Formula & Symmetry & expt. & Method & Volume [Å³/atom] \\
\hline
LiCoAsO4 & I-42d & - & r²SCAN+U & 10 \\
ScMoB3 & I41/amd & - & DFT (r2SCAN) & 10 \\
Y2Ge2O7 & C2/m & Y2Ge2O7 (P41212): volume 13.02 Å³/atom (diffraction) & DFT (r2SCAN) & 14 \\
CsCoCl4 & F222 & - & r²SCAN+U & 40 \\
NiPt(CN)6 & Fm-3m & - & DFT (r2SCAN) & 20 \\
LuMnB4 & Cmmm & - & DFT (r2SCAN) & 9 \\
InSn4 & P6/mmm & - & DFT (r2SCAN) & 27 \\
U4O11 & C2/m & - & r²SCAN+U & 15 \\
LiBO2 & P3121 & LiBO2 (P21/c): volume 9.26 Å³/atom (diffraction) & DFT (r2SCAN) & 7 \\
ScZr2Fe & Cmcm & - & DFT-LDA & 19 \\
Sc2Cl3 & C2/m & - & DFT (r2SCAN) & 23 \\
Fe2VAl & P4/mmm & - & DFT (r2SCAN) & 11 \\
CsCuF6 & R-3m & - & hybrid DFT (HSE06) & 19 \\
Pb2CrOsO6 & R-3 & - & r²SCAN+rVV10 & 12 \\
Li3Mn(CN2)N & P4/nmm & - & r²SCAN+rVV10 & 11 \\
Cs2AgIBr2 & Pnma & - & HSEsol & 40 \\